{"compound": "tetragonal ordered Ba0.5Sr0.5HfO3", "space_group": "P4/mmm, #123", "system": "under an applied pressure of 3 GPa", "method": "LDA", "volume per atom [A^3/atom]": 13}
{"compound": "hexagonal I1 Mo1 P1", "space_group": "P-6m2, #187", "method": "PBE", "DOS near EF (about ±0.2 eV) [states/eV per atom]": 0.831}
{"compound": "trigonal Hf1 Mo1 Se6 Sn1", "space_group": "P3m1, #156", "method": "LAK", "remark": "doubtful: it includes the strain energy of another functional's geometry", "formation energy from the elements [eV/atom]": -0.6}
{"compound": "Si5C4Ge", "space_group": "R3m", "method": "rev-vdW-DF2", "DOS near EF (about ±0.2 eV) [states/eV per atom]": 0.219}
{"compound": "hexagonal CoS", "method": "revTPSS", "volume per atom [A^3/atom]": 12, "lab value": "volume 12.66 Å³/atom (diffraction)"}
{"compound": "cubic LaAlO3", "space_group": "Pm-3m, #221", "system": "-0.75% isotropic strain within the (001) plane", "method": "PBEsol", "E(ε) − E(0) [meV per atom]": 1.688, "mean in-plane normal stress in the tension-positive convention [GPa]": -3.109}
{"compound": "GaAl2P3", "space_group": "I-4m2", "method": "PBEsol", "cell length a [Å]": 3.865, "lattice parameter c [Å]": 16.36, "ρ_calc [g/cc]": 2.945, "average nearest-neighbor distance ⟨dNN⟩ [Å]": 2.364}
{"compound": "trigonal Al1 Ga1 In1 P3", "space_group": "P3m1, #156", "method": "LDA", "electron effective mass m* [mₑ]": 0.11}
{"compound": "CoAgCu", "space_group": "Imm2", "system": "at 6 GPa", "method": "PBEsol", "net magnetic moment μ [μ_B/atom]": 0.5}
{"compound": "ZrW2N3", "space_group": "I4/mmm", "method": "PBE", "formation energy from the elements [eV/atom]": -0.4}
{"compound": "trigonal Cl1 P1 Zr1", "space_group": "P3m1, #156", "system": "+0.8% isotropic strain within the (0001) plane", "method": "PBE+D3(BJ)", "cell length a [Å]": 3.691, "lattice parameter c [Å]": 5.900, "ρ_calc [g/cc]": 3.760, "average nearest-neighbor distance ⟨dNN⟩ [Å]": 2.581, "shortest Zr nearest-neighbour distance [Å]": 2.509, "distance from zirconium to the furthest atom in its first coordination sphere [Å]": 2.724}
{"compound": "trigonal As1 Br1 Cu2", "space_group": "P3m1, #156", "system": "-1.5% [11-20] uniaxial strain", "method": "SevenNet-0 (machine-learned potential)", "E(ε) − E(0) [meV per atom]": 0.123, "stress along the uniaxial loading direction (positive for tension) [GPa]": -0.119}
{"compound": "tetragonal N5 Nb1 Ti4", "space_group": "I4/m, #87", "system": "-3% isotropic strain within the (001) plane", "method": "PET-OMat-S (machine-learned potential)", "E(ε) − E(0) [meV per atom]": 38.06, "mean in-plane normal stress in the tension-positive convention [GPa]": -22.38}
{"compound": "rhombohedral Fe1 Mn3 Si4", "space_group": "R3, #146", "method": "revPBE", "computed energy band gap [eV]": 0.0}
{"compound": "GaS", "space_group": "P-6m2", "method": "PBE+D3(BJ)", "ρ_calc [g/cc]": 3.951, "average nearest-neighbor distance ⟨dNN⟩ [Å]": 2.340, "cell length a [Å]": 3.588, "lattice parameter c [Å]": 15.34, "average of the 3 shortest interatomic distances from the S site [Å]": 2.340, "lab value": "GaS (P63/mmc): density 3.86 g/cm³ (298 K)"}
{"compound": "monoclinic ordered Hf0.25Ti0.75Si", "space_group": "Pm, #6", "system": "-2% isotropic strain within the (001) plane", "method": "r2SCAN", "distance from titanium to the furthest atom in its first coordination sphere [Å]": 2.840, "εzz (z normal to the (001) plane) [%]": 1.779}
{"compound": "cubic Al1 Ta3", "space_group": "Pm-3n, #223", "method": "PBE", "DOS near EF (about ±0.2 eV) [states/eV per atom]": 1.408}
{"compound": "rhombohedral Al4C3", "system": "+1.5% isotropic strain within the (0001) plane", "method": "PET-OMAD-S (machine-learned potential)", "volume per atom [A^3/atom]": 12, "lab value": "unstrained Al4C3 (R-3m): volume 11.42 Å³/atom (diffraction)"}
{"compound": "1T-HfSe2", "system": "-1.5% isotropic strain within the (0001) plane", "method": "rev-vdW-DF2", "remark": "doubtful: the gap is so narrow that the bands may be inverted", "electron effective mass m* [mₑ]": 0.38}
{"compound": "trigonal Al1 Ga2 N3", "space_group": "P3m1, #156", "system": "-1.5% [11-20] uniaxial strain", "method": "PW91", "computed energy band gap [eV]": 2.2, "lab value": "Al1 Ga2 N3 (alloy, P63mc): band gap 4.09 eV (film, photoluminescence peak)"}
{"compound": "monoclinic Al3 In2 N3 Sb2", "space_group": "Cm, #8", "method": "PBEsol", "computed energy band gap [eV]": 0.0}
{"compound": "rhombohedral B2 Pb1 S7 Sc2", "space_group": "R32, #155", "method": "vdW-DF-cx", "electron effective mass m* [mₑ]": 2.41}
{"compound": "hexagonal diamond (C)", "system": "+2% isotropic strain within the (0001) plane", "method": "SCC-DFTB (tight binding)", "direction-averaged hole mass mh (harmonic mean) [mₑ]": 0.563, "E(ε) − E(0) [meV per atom]": 19.90, "mean in-plane normal stress in the tension-positive convention [GPa]": 26.85, "lab value": "C (diamond, Fd-3m): hole mass 1.1 m_e (single crystal, 1e+16 carriers per cm³, 300 K, type IIb, p-type, optical)"}
{"compound": "NiAgCu2", "space_group": "R-3m", "method": "EAM (force field)", "volume per atom [A^3/atom]": 13}
{"compound": "rhombohedral In1 O3 Sc1", "space_group": "R-3, #148", "system": "+0.5% isotropic strain within the (0001) plane", "method": "PBEsol", "wavenumber of the lowest-lying optical phonon at the Brillouin zone centre (negative if imaginary) [cm-1]": 126.2, "average high-frequency dielectric constant": 4.439, "orientationally averaged refractive index in the long-wavelength limit": 2.107, "optical birefringence (extraordinary minus ordinary)": -0.168}
{"compound": "MoP", "space_group": "P-6m2", "system": "at 2.5 GPa", "method": "PET-MAD-S 1.6 (machine-learned potential)", "wavenumber of the lowest-lying optical phonon at the Brillouin zone centre (negative if imaginary) [cm-1]": 351.1}
{"compound": "Ti3Mo3C4Si2", "space_group": "P3m1", "system": "+0.8% biaxial strain in the (0001) plane", "method": "PET-OMAD-S (machine-learned potential)", "volume per atom [A^3/atom]": 12}
{"compound": "hexagonal Na1 Nb1 O2", "space_group": "P6_3/mmc, #194", "method": "PBEsol", "wavenumber of the lowest-lying optical phonon at the Brillouin zone centre (negative if imaginary) [cm-1]": 76.70, "average high-frequency dielectric constant": 8.033}
{"compound": "rhombohedral ordered Ge0.75Si0.25", "space_group": "R-3m, #166", "system": "biaxially strained by +1.5% in the (0001) plane, cell otherwise fixed", "method": "r2SCAN", "computed energy band gap [eV]": 0.5}
{"compound": "R8 Si", "space_group": "R-3", "method": "LDA", "volume per atom [A^3/atom]": 18, "lab value": "Si (Fd-3m): volume 20.02 Å³/atom (298 K, diffraction)"}
{"compound": "monoclinic Au1 Cu1 Pb4 Sn4", "space_group": "C2, #5", "method": "rSCAN", "remark": "doubtful: it includes the strain energy of another functional's geometry", "formation energy from the elements [eV/atom]": 0.0}
{"compound": "B2NP", "space_group": "Cm", "system": "+1.5% biaxial strain in the (001) plane", "method": "PBEsol", "volume per atom [A^3/atom]": 9}